Calculated properties

1. SnBeAsP [Cc, No. 9]: hybrid DFT (HSE06) computed bandgap 1.4 eV
2. TiCuO3 [Ibca, No. 73]: r2SCAN+U computed bandgap 1.8 eV
3. TiTa7 [Pm-3]: DFT (r2SCAN) computed bandgap 0.0 eV
4. YIrH6 [F-43m]: DFT (r2SCAN) computed bandgap 3.6 eV
5. CaPdO2 [C2/m]: DFT (r2SCAN) computed bandgap 1.2 eV
6. La4As2O4S5 [P1, No. 1]: DD-RSH-CAM with spin-orbit coupling computed bandgap 2.3 eV
7. NdB3O6 [C2/c]: hybrid DFT (HSE06) (remark: 4f levels left out) computed bandgap 7.4 eV
8. ternary skutterudite Sn3Co2Se3: DFT (r2SCAN) computed bandgap 0.7 eV
9. SnSe [P-3m1]: hybrid DFT (HSE06) computed bandgap 0.8 eV; vs measured: SnSe (orthorhombic (GeS-type, Pnma)): band gap 0.89 eV (single crystal, 300 K, optical absorption)
10. LiVO3 [C2/c]: DD-RSH-CAM computed bandgap 6.7 eV; vs measured: band gap 3.1 eV (powder, 295 K, diffuse reflectance)
11. Rb2PdSnTe4 [I4/mcm]: hybrid DFT (HSE06) computed bandgap 1.7 eV
12. Sn5Au3P6 [I-43m, No. 217]: hybrid DFT (HSE06) computed bandgap 0.9 eV
13. Sn2Mg7Sb2 [R-3m, No. 166]: hybrid DFT (HSE06) computed bandgap 0.3 eV
14. HfAl2O5 [Cmcm, No. 63]: hybrid DFT (HSE06) computed bandgap 6.8 eV
15. scheelite-type ReTlO4: hybrid DFT (HSE06) computed bandgap 3.8 eV
16. ordered Cs0.5Rb0.5Bi [P2_12_12_1, No. 19]: hybrid DFT (HSE06) computed bandgap 0.8 eV
17. RhPtLiO4 [Imma, No. 74]: hybrid DFT (HSE06) computed bandgap 2.8 eV
18. GaBe2CuS4 [I-4, No. 82]: hybrid DFT (HSE06) computed bandgap 3.4 eV
19. LiTiIrSn [F-43m]: DD-r2SCANH with spin-orbit coupling computed bandgap 1.5 eV
20. ZnAs2 [P21/c]: DFT (r2SCAN) computed bandgap 0.5 eV; vs measured: band gap 0.9 eV (298 K)
21. Zr3C2Cl2 [P-3m1]: DFT (PBEsol) computed bandgap 0.0 eV
22. Li2AgTaTe4 [P-42m]: hybrid DFT (HSE06) computed bandgap 1.7 eV
23. ErNiO3 [P21/c]: r2SCAN+U (remark: 4f levels left out) computed bandgap 0.4 eV
24. Ti4Hg3PbO12 [Im-3, No. 204]: DD-RSH-CAM with spin-orbit coupling computed bandgap 3.3 eV; vs measured: band gap 2.12 eV (cubic A-site-ordered quadruple perovskite, powder, UV-Vis-NIR absorption)